1. pyrochlore TaAgO3 (Fd-3m): MACE-MPA-0 (machine-learned potential) atomic volume 14.6 A^3/atom; vs measured: TaAgO3 (R3c): volume 12.10 Å³/atom (diffraction)
2. Y2GaSn2Bi (Amm2): GGA-PBE formation enthalpy -0.50 eV atom⁻¹
3. AuScI4 (C2/m): GGA-PBE (remark: doubtful: the gap is so narrow that the bands may be inverted) electron effective mass 0.75 mₑ
4. Na2SnMoO6 (R-3): GGA-PBE atomic volume 12.3 A^3/atom
5. Ni4Pt3CoSi8 (Pm, #6): GGA-PBEsol DOS within ~0.4 eV of EF 0.277 states/eV per atom
6. AlYSc2O6 (R3, #146): GGA-PBE (remark: doubtful) harmonic mean of the directional hole effective masses 2.323 mₑ
7. Si6C5Ge (Cm, #8), under uniaxial strain of +1.6% in the [001] direction: r²SCAN theoretical VBM–CBM gap 0.00 eV
8. siderite (FeCO3) (R-3c, #167), ε_biax = +2% in the (11-20) plane: r²SCAN magnetic moment 0.80 μB/atom
9. Hf7Ba2O16 (R-3, #148): HSE06@PBE theoretical direct band gap 6.102 eV
10. ordered In0.5Ga0.5Sb (P3m1, #156): BLYP+D3 formation enthalpy -0.22 eV atom⁻¹
11. ordered AlAs0.5Sb0.5 (R3m, #160), shear strain of +1.5% between the [1-100] and [0001] directions: DFT-LDA E_strained − E_unstrained 0.533 meV per atom, stress in shear 0.442 GPa
12. C49 TiSi2, ε_biax = +1.5% in the (001) plane: GGA-PBE (remark: doubtful: the average over energy may be far from the value at the Fermi level itself, and can even change the other way) DOS within ~0.2 eV of EF 0.272 states/eV per atom
13. Mn4ScO8 (P6_3mc, #186): PBE+U atomic volume 11.4 A^3/atom
14. MnS (Cmc2_1, #36), under uniaxial strain of +1% in the [001] direction: vdW-DF-cx theoretical VBM–CBM gap 1.16 eV
15. ordered GaAs0.2Sb0.8 (I-4, #82): PET-MAD-S 1.6 (machine-learned potential) formation enthalpy -0.27 eV atom⁻¹
16. NiSb2 (Pnnm, #58), (010) plane strained biaxially by -1.5%, remaining dimensions unchanged: PET-MAD-S 1.6 (machine-learned potential) E_strained − E_unstrained 6.111 meV per atom, ⟨σ∥⟩ (tension positive) -3.173 GPa